Computed values

According to r²SCAN+rVV10, the gold cobalt palladium arsenide AuCoPd2As2 in P-4m2, tetragonal has a net magnetic moment of 0.27 μB per atom.
According to WC, the scandium sulfide Sc2S in P4/nmm, tetragonal has a density of states within about 0.2 eV of the Fermi level of 0.810 states/eV per atom.
According to DFT (PBEsol), intermetallic Ti5Cu in Cmmm, orthorhombic has a bulk modulus of 122 GPa.
At the r²SCAN+rVV10 level, intermetallic Sc6CoNi3Zn2 in I4mm, tetragonal ((001)-plane biaxial strain: +0.8%) shows a volume of 16.4 Å³ per atom.
At the HSE06 hybrid DFT level, intermetallic CaPt4Ag in F-43m, cubic (remark: doubtful: it includes the strain energy of another functional's geometry) shows a formation energy of -0.61 eV per atom.
According to r2SCAN meta-GGA, the chromium carbide CrC2 in P6/mmm, hexagonal (with the lattice vectors of CrB2) has a computed band gap of 0.00 eV.
At the DFT (PBEsol) level, K2LiP in R3m shows an elastic constant C11 of 42.52 GPa, an elastic constant C13 of 6.46 GPa and an elastic constant C33 of 4.49 GPa.
According to DFT (PBEsol), TlIn4IBr4 in Imm2, orthorhombic has a highest zone-centre vibration of the computed cell of 102.5 cm⁻¹ and an energy of mixing from TlIn4I5 and TlIn4Br5 in the Immm structure of 4.092 meV/atom.
According to DFT (PBEsol), Sc4Zn3Al in R-3m has a density of states within about 0.2 eV of the Fermi level of 0.805 states/eV per atom, a shear modulus (Hill average) of 48.95 GPa, a Young's modulus (Hill average) of 122.8 GPa, an elastic constant C11 of 168.8 GPa, an elastic constant C12 of 50.34 GPa and an elastic constant C13 of 29.52 GPa.
At the BEEF-vdW level, 1T-NbTe2 in P-3m1 (-1.5% uniaxial strain along [1-100]) shows a volume of 28.1 Å³ per atom. In experiments on unstrained NbTe2 (C2/m), the volume is 26.20 Å³/atom (diffraction).
According to DFT (PBEsol), the calcium magnesium cadmium oxide CaMg2CdO4 in Cmmm, orthorhombic ((001)-plane biaxial strain: -3%) (remark: doubtful: two programs disagree under PBEsol) has a lowest optical phonon at the zone centre (negative if imaginary) of 135.8 cm⁻¹.
According to r²SCAN+SOC, the hafnium gallium phosphide Hf2GaP in Cmcm, orthorhombic (remark: doubtful: it includes the strain energy of another functional's geometry) has a formation energy of -1.00 eV per atom.